Computed values

We ran PET-OMat-S (machine-learned potential) on Ga5P3Sb2 [R3m] and found that its formation energy per atom is -0.2 eV/atom.
We ran MACE-MPA-0 (machine-learned potential) on HfTi2VSi4 [Pmm2] and found that its formation energy per atom is -0.4 eV/atom.
We ran PBEsol on CdGeS2 [I4/mcm] and found that its formation energy per atom is -0.1 eV/atom.
When Mg2Zn2S3Se [P3m1] is calculated with PET-OMat-S (machine-learned potential), the formation energy per atom is -1.1 eV/atom.
We ran RPBE on ZrTiN2 [R-3m] (remark: doubtful: it includes the strain energy of another functional's geometry) and found that its formation energy per atom is -1.5 eV/atom.
We ran PET-MAD-S 1.6 (machine-learned potential) on YPt2InP [P4/nmm] and found that its formation energy per atom is -0.9 eV/atom.
When Ga2PAs [P213] is calculated with PBEsol (remark: doubtful: it includes the strain energy of another functional's geometry), the formation energy per atom is -0.2 eV/atom.
When Pb3TiZr2O9 [Cmmm] is calculated with LAK (remark: doubtful: it includes the strain energy of another functional's geometry), the formation energy per atom is -2.7 eV/atom.
When Sn4ZnO5 [R-3m] is calculated with PBEsol, the formation energy per atom is -0.9 eV/atom.
We ran PBE+D3(BJ) on alpha-TeO2 [P41212] (remark: doubtful: it includes the strain energy of another functional's geometry) and found that its formation energy per atom is -1.1 eV/atom. Measurements on it find a formation enthalpy of -77.75 kcal/mol (298 K).
When Rb3VO3F2 [Fmm2] is calculated with PBE+U, the formation energy per atom is -2.6 eV/atom.
When NbSi4C3Ge2 [P3m1] is calculated with MACE-MPA-0 (machine-learned potential), the formation energy per atom is 0.0 eV/atom.
When Ni2GaO4 [Fd-3m] is calculated with PBE+U, the formation energy per atom is -1.6 eV/atom.
When PdPtSn2 [Pmn21] is calculated with LDA (remark: doubtful: it includes the strain energy of another functional's geometry), the formation energy per atom is -0.6 eV/atom.
When AuGaAl [F-43m] is calculated with PBE, the formation energy per atom is -0.3 eV/atom.
We ran SCAN on GeSi3C4 [R3m] (remark: doubtful: it includes the strain energy of another functional's geometry) and found that its formation energy per atom is 0.6 eV/atom.
We ran SevenNet-0 (machine-learned potential) on In2Al2As3P [R3m] and found that its formation energy per atom is -0.4 eV/atom.
When Co8Pt4Ge5 [I4/m] is calculated with PBE, the formation energy per atom is -0.1 eV/atom.
We ran LDA on HfZrSe4 [P21/m] (remark: doubtful: it includes the strain energy of another functional's geometry) and found that its formation energy per atom is -1.3 eV/atom.
When Pb2SSe [R-3m] is calculated with PBE, the formation energy per atom is -0.6 eV/atom.
We ran PBE on PtNiGe [P63/mmc] (remark: doubtful: it includes the strain energy of another functional's geometry) and found that its formation energy per atom is -0.2 eV/atom.
We ran PBEsol on Ti3MoAl8 [Amm2] and found that its formation energy per atom is -0.4 eV/atom.
When Au2PbSnTe4 [I-4] is calculated with PBEsol, the formation energy per atom is 0.0 eV/atom.
We ran r2SCAN on cadmium(II) chloride (CdCl2) [P-3m1] (remark: doubtful: it includes the strain energy of another functional's geometry) and found that its formation energy per atom is -1.4 eV/atom. When CdCl2 (R-3m) is measured, the formation enthalpy is -389 kJ/mol, or -1.344 eV/atom (298 K).
When RbKSe3 [Cmc21] is calculated with r2SCAN, the formation energy per atom is -1.0 eV/atom.
We ran PBEsol on Pt2Pd2GeSi3 [Pm] and found that its formation energy per atom is -0.6 eV/atom.
We ran MS2 on Zr4InAlC2 [P-6m2] (remark: doubtful: it includes the strain energy of another functional's geometry) and found that its formation energy per atom is -0.8 eV/atom.
We ran PBEsol on WMo2N3 [C2/m] (C2/m order with 33% unlike pairs) (remark: doubtful: it includes the strain energy of another functional's geometry) and found that its formation energy per atom is -0.5 eV/atom.
When Hf2Rh [I4/mcm] is calculated with PET-OMAD-S (machine-learned potential), the formation energy per atom is -0.6 eV/atom. Experiment gives Hf2Rh (Fd-3m) a formation enthalpy of -201 kJ/mol (give or take 0.016).
We ran PBE on NiGeC [F-43m] and found that its formation energy per atom is 1.0 eV/atom.
We ran PBE on AlPt3 [Pm-3m] (remark: doubtful: it includes the strain energy of another functional's geometry) and found that its formation energy per atom is -0.7 eV/atom. When AlPt3 (P4/mbm) is measured, the formation enthalpy is -280 kJ/mol (quoted from the de Boer 1988 and Pretorius 1991 compilations).
When rhombohedral aluminium carbide [R-3m] is calculated with PBEsol, the formation energy per atom is -0.1 eV/atom. As measured, Al4C3 (R-3m) has a formation enthalpy of -208 kJ/mol (trigonal, 298.15 K).